First-principles data

DFT (r2SCAN) run on YSc2InN4 (P2/m) finished: CBM effective mass = 0.33 m0
r²SCAN+rVV10 run on NbO₆Pb₂Ti (P4/mmm) finished: mean density of states in a window of roughly ±0.2 eV centred on EF = 0.229 states/eV per atom, spin polarization P close to the Fermi level = 20.23 %, maximum site-projected spin moment = 0.390 μ_B
PET-OMat-S (machine-learned potential) run on Fe₆Si₆Zr (P6/mmm) (remark: not the ground state) finished: enthalpy of formation = -0.50 eV/atom
r²SCAN+rVV10 run on AlBiGaP (Pmm2) finished: average volume per atom = 25.4 A^3/atom
DFT-PBEsol run on CoPRe (Pnma), +3.38% shear strain between [010] and [100] finished: mean density of states in a window of roughly ±0.4 eV centred on EF = 0.803 states/eV per atom
DFT-PBE run on Al₂HfO₆Sr (Imm2), -3% uniaxial strain along [100] finished: strain-induced change in total energy = 8.120 meV/atom, σ_uniaxial (tensile > 0) = -8.096 GPa
DFT (r2SCAN) run on ZnCd3Se4 (P-43m) finished: theoretical band-gap energy = 1.18 eV
rSCAN run on fcc Ni finished: mean density of states in a window of roughly ±0.2 eV centred on EF = 1.445 states/eV per atom, average vF = 3.188 10⁵ m/s, spin polarization P close to the Fermi level = -80.25 %, maximum site-projected spin moment = 0.773 μ_B; vs lab value: ordered moment 0.6 μB (for Ni, reduced to saturation at 0 K)
PBE+D3 run on cubic F₆K₂Si, +0.8% uniaxial strain along [001] finished: theoretical band-gap energy = 7.36 eV; vs lab value: unstrained F6K2Si (Fm-3m): optical gap 9.6 eV (powder, 7.3 K, exciton peak in synchrotron VUV luminescence excitation spectrum)
revPBE run on Cu₂SeTe (P6̄m2), -1% biaxial strain in the (0001) plane (remark: without LO-TO splitting) finished: highest optical phonon frequency at Γ = 156 cm^-1
DFT (r2SCAN) run on BiCl₁₂Cs₄Nb (R3̄m) finished: theoretical band-gap energy = 0.73 eV
PET-OMat-S (machine-learned potential) run on BiCuSeO (P4/nmm), -3% biaxial strain in the (110) plane finished: lowest zone-center optical phonon frequency (negative if imaginary) = 34.08 cm^-1